Computed values

Q: What does DFT (r2SCAN) give for ordered Ba$_{0.5}$Sr$_{0.5}$Rh$_2$As$_2$ [P4/mmm, No. 123]?
A: The density is 7.54 g cm⁻³, the ΔE vs. competing phases is -1 meV atom⁻¹, the cohesive energy is 4.62 eV/atom and the DOS at E$_F$ is 0.61 per eV per atom.

Q: What does DFT-PBEsol give for Ca$_5$Pd$_3$O$_{12}$ [P$\bar{6}$2m, No. 189]?
A: The enthalpy of formation is -1.81 eV/atom.

Q: What does DFT (r2SCAN) give for Ba$_8$Mn$_2$O$_9$ [P$\bar{4}$m2, No. 115]?
A: The calculated E$_g$ is 0.00 eV.

Task: estimate the DFT (r2SCAN) result for Mg2CoMn3O8 [C2/m].
Answer: maximum atomic magnetic moment μ$_{max}$ 3.28 μB, saturation magnetisation μ_0M_s 0.63 T and E(lowest non-FM order) − E(FM) -20 meV per magnetic atom

Q: What does DFT-PBE give for MgP4 [P21/c]?
A: The average volume per atom is 20.0 Å³/atom.
In experiments on MgP4 (P21/c), the volume is 19.46 Å³/atom (diffraction).

Q: What does DFT-PBE give for VCl$_2$·2H$_2$O [C2/m, No. 12]?
A: The average volume per atom is 13.5 Å³/atom.

Task: estimate the DD-r2SCANH with spin-orbit coupling result for tetragonal strontium zirconium trioxide.
Answer: bandgap difference (lowest direct − fundamental, DD-r2SCANH) 0.06 eV

Q: What does r2SCAN+U give for cubic perovskite potassium vanadium trifluoride?
A: The density is 3.45 g cm⁻³ and the ΔE vs. competing phases is -29 meV atom⁻¹.